Computed values

## tetragonal Pd5Cu3 (I4mm, no. 107)
PET-MAD-S 1.6 (machine-learned potential) results
volume per atom: 14 Å³ per atom

## Mg3HfTi2Ag6 (Cmmm), -1% uniaxial strain along [100]
DFT-PBEsol results
D(E) averaged from about 0.4 eV below to about 0.4 eV above E_F: 0.726 states/eV per atom
spin polarization near the Fermi level: 3.69 %
largest on-site spin moment: 0.713 μB
strain energy: 0.444 meV atom⁻¹
σ_uniaxial (tensile > 0): -0.623 GPa

## Ti3Cu (Pm-3m)
DFT-r2SCAN results
volume per atom: 16 Å³ per atom
expt.: Ti3Cu (P4/mmm): volume 15.53 Å³/atom (diffraction)

## trigonal CoRhAl (P3m1, no. 156)
DFT-PBEsol results
mass density: 8.069 g/cm3
mean nearest-neighbor separation: 2.479 Å
lattice parameter along the a axis: 2.693 Å
c lattice constant: 12.37 Å
average of the 12 shortest interatomic distances from the Rh site: 2.664 Å